DFT results

| formula | space group | system | experiment | method | remark | top zone-centre optical mode [cm^-1] |
|---|---|---|---|---|---|---|
| InRhPdZn | F-43m | - | - | HSE | without LO-TO splitting | 187 |
| Hf2SnSb3 | P-4m2 | - | - | GGA-PBEsol | without LO-TO splitting | 204 |
| hexagonal ZnTiO3 | - | - | - | r²SCAN | without LO-TO splitting | 705 |
| BaGa2H6 | R3m | - | - | rVV10 | without LO-TO splitting | 1761 |
| Ni2AuGa | P4/mmm | - | - | GGA-PBEsol | without LO-TO splitting | 243 |
| H2InI5 | P1 | - | - | rVV10 | without LO-TO splitting | 1879 |
| In3Ga2P4Sb | R3m | +1.6% (0001) biaxial strain, out-of-plane dimension fixed | - | N12 | without LO-TO splitting | 354 |
| SnPb3Se3Te | R3m | - | - | GGA-PBEsol | without LO-TO splitting | 153 |
| PdPtBr6 | R-3 | - | - | rev-vdW-DF2 | without LO-TO splitting | 202 |
| SnGe2SiTe8 | P-4 | - | - | r2SCAN+D3(BJ)-ATM | without LO-TO splitting | 369 |
| tetragonal SiS2 | I-42d | +0.5% uniaxial strain along [100] | unstrained SiS2 (bulk chain structure of edge-sharing tetrahedra, Ibam): highest zone-centre phonon = 630 cm⁻¹ (Raman) | GGA-PBEsol | without LO-TO splitting | 542 |
| Nb4Cu | C2/m | - | - | GGA-PBEsol | without LO-TO splitting | 212 |